First-principles data

Crystal & Symmetry & Case & Method & Remark & Result & experimental value \\
\hline
alpha-GeTe & R3m & +0.8% biaxial strain in the (0001) plane & DFT-r2SCAN & - & strain normal to the (0001) plane -0.821 % & - \\
cubic TaWTi₂ & No. 225 & - & PET-MAD-S 1.6 (machine-learned potential) & - & formation energy 0.07 eV per atom & - \\
cubic Li₃Sb & No. 225 & at 4.5 GPa & GW (G0W0 from PBE) & - & theoretical smallest direct gap 3.692 eV & Li3Sb (Fm-3m): smallest direct gap = 3.1 eV (film, optical) \\
α-LiFeO2-type LiInO₂ & - & - & DFT-PBE & - & volume 11.4 Å³ per atom & - \\
Pb2CdS2Se & P-3m1 & - & SCAN & doubtful: it includes the strain energy of another functional's geometry & formation energy -0.60 eV per atom & - \\
rhombohedral ScAl₂GaN₄ & No. 166 & - & DFT-PBEsol & - & shear modulus (Hill average) 168.8 GPa; Young's modulus (Hill average) 409.6 GPa; elastic constant C11 499.4 GPa; elastic constant C12 125.8 GPa; elastic constant C13 85.93 GPa & - \\
B2 CoGa & No. 221 & - & DFT-PBE & - & volume 12.0 Å³ per atom & volume = 11.98 Å³/atom (diffraction) \\
L12 AuPd₃ & - & - & DFT-PBEsol & - & volume 15.1 Å³ per atom & - \\
K4ZnAs2 & R-3m & at 1.5 GPa & DFT-r2SCAN & - & lattice constant a 5.579 Å; lattice constant c 26.32 Å; density 2.610 g/cm³; mean distance to the nearest neighbour 2.854 Å; shortest distance from K to its first shell of neighbours 3.223 Å; longest distance from K to its first shell of neighbours 3.905 Å & K4ZnAs2 (R-3m) at ambient pressure: a = 5.753, c = 26.866 Å (293 K, diffraction) \\
orthorhombic BN & No. 42 & +3% biaxial strain in the (010) plane, other dimensions held & GFN1-xTB (tight binding) & - & energy relative to the unstrained cell 51.20 meV/atom; mean in-plane stress, positive in tension 27.36 GPa & - \\
tetragonal YC₂ & No. 139 & -3% uniaxial strain along [001] & DFT-PBEsol & - & mean transverse strain 0.224 % & - \\
half-Heusler TiPtGe & F-43m & at 12 GPa & DFT (LDA) & - & volume 15.9 Å³ per atom & - \\
zinc-blende CdSe & F-43m & +0.8% biaxial strain in the (001) plane & vdW-DF-cx & - & theoretical smallest direct gap 0.422 eV & unstrained CdSe (sphalerite, F-43m): band gap = 1.7 eV (300 K, direct) \\
tetragonal Cd₂HgSe₃ & No. 119 & - & mBJ & - & hole mass (harmonic mean over directions) 0.297 m_e & - \\
CaC2 & I4/mmm & - & DFT-PBEsol & - & lowest optical phonon at the zone centre (negative if imaginary) 233.7 cm⁻¹ & - \\
L12 ScAl₃ & - & -4.5% biaxial strain in the (110) plane, other dimensions held & DFT-PBEsol & - & mean distance to the nearest neighbour 2.750 Å; shortest distance from Al to its first shell of neighbours 2.750 Å; longest distance from Al to its first shell of neighbours 2.879 Å & - \\